DFT results

crystal & symmetry & case & theory & remark & result & expt. \\
\hline
SrPb4Se5 & Immm & (010) surface, 6.1 Å film & DFT (r2SCAN) & - & surface energy γ 0.2 J m⁻² & - \\
Pb3SSe2 & P21/m & - & r²SCAN+rVV10 & - & calculated lowest direct bandgap 0.632 eV & - \\
PdFeOTe & P4/nmm & - & DFT-LDA & - & net magnetic moment μ 0.7 μ_B/atom & - \\
La2IrRh2Hg & C2/m & - & DFT (PBEsol) & - & V/N 20 Å^3/atom & - \\
Sc4Rh2Ga & R-3m & zinc on the gallium site, substitution level 1/4 & DFT (PBEsol) & - & D(E) averaged from about 0.4 eV below to about 0.4 eV above EF 0.683 states/eV per atom & - \\
PdNiCuIn2 & P3m1 & - & MACE-MPA-0 (machine-learned potential) & - & Voigt–Reuss–Hill shear modulus 24.32 GPa; Young's modulus (Voigt–Reuss–Hill average) 67.02 GPa; elastic tensor component C11 124.2 GPa; elastic tensor component C12 81.72 GPa; elastic tensor component C13 60.56 GPa; elastic tensor component C33 170.3 GPa & - \\
YCuSi(11-20) surface & P63/mmc & 4.1 Å thick film & r²SCAN+D3(BJ)-ATM & - & surface energy γ 1.8 J m⁻² & - \\
Sc2InS & R-3m & - & DFT (PBEsol) & - & D(E) averaged from about 0.4 eV below to about 0.4 eV above EF 0.499 states/eV per atom & - \\
A15 Ta3Sn & - & aluminum on the tin site, substitution level 1/16 & HISS & - & D(E) averaged from about 0.4 eV below to about 0.4 eV above EF 0.719 states/eV per atom & - \\
Mn3RhN & P-4m2 & - & DFT (PBEsol) & doubtful: the cell isn't fully relaxed & D(E) averaged from about 0.4 eV below to about 0.4 eV above EF 0.742 states/eV per atom; maximum atom-resolved spin moment 2.324 μ_B & - \\
Zn2HgIn3P3S3 & Cm & - & DFT (r2SCAN) & - & directional harmonic mean hole mass ⟨1/mh*⟩⁻¹ 0.233 m_0; E_mix (ref. HgInPS and ZnInPS, both R3m) -6.213 meV atom⁻¹ & - \\
CsAuF6(11-20) surface & R-3 & 8.0 Å thick film & r²SCAN+SOC & - & ionization potential 9.0 eV & - \\
SrAu2SiSe4 & I222 & Sb substituting for Se, 25% Sb & hybrid DFT (HSE06) & - & calculated HOMO-LUMO energy gap ΔEHL 0.000 eV & - \\
AgHg2InSeS3 & Cm & - & PET-MAD-S 1.6 (machine-learned potential) & - & B0 47 GPa & - \\
FeCo3Ga2 & P4/mmm & (110) surface, 4.0 Å film & DFT (r2SCAN) & doubtful: it includes the strain energy of another functional's geometry & surface energy γ 1.8 J m⁻² & - \\
Ta4FePt & P4/mcc & - & DFT (PBEsol) & without LO-TO splitting & top zone-centre optical mode 337 cm⁻¹ & - \\
SrWO4 & P2/c & - & DFT (PBEsol) & - & ΔEf -2.7 eV/atom & SrWO4 (I41/a): formation enthalpy -1639 kJ/mol (298 K, Barin's thermochemical tables) \\
La3VAlS7 & P63 & neutral lanthanum monovacancy, 24-atom simulation cell & hybrid DFT (HSE06) & not the ground state & calculated largest energy gap near the Fermi level 0.917 eV; calculated HOMO-LUMO energy gap ΔEHL 0.917 eV; net spin magnetisation per cell 3 μ_B; maximum atom-resolved spin moment 1.758 μ_B & - \\
WTi2O6 & C222 & - & HSE12s & - & maximum atom-resolved spin moment 0.681 μ_B & - \\
D024 ZrPt3 & - & tantalum on the zirconium site (site 2 of 2), substitution level 1/8 & hybrid DFT (HSE06) & - & energy of substitution 1.9 eV & - \\
Rh5CoAl4(110) surface & P4/mmm & 6.3 Å thick film & DFT (r2SCAN) & - & net magnetic moment μ 0.3 μ_B/atom & - \\
CaLa2SnN & P2/m & C substituting for N, 1 in 6 & DFT-LDA & doubtful: it includes the strain energy of another functional's geometry & energy of substitution 3.4 eV & - \\
MgZrO3 & R-3 & - & hybrid DFT (HSE06) & - & lattice parameter a 5.328 Å; length of lattice vector c 14.11 Å; ρ_calc 4.696 g cm⁻³; mean nearest-neighbor separation 2.037 Å; shortest nearest-neighbor distance 2.023 Å & - \\
TiVRuSn(110) surface & F-43m & 6.7 Å thick film & MACE-MPA-0 (machine-learned potential) & - & surface energy γ 1.8 J m⁻² & - \\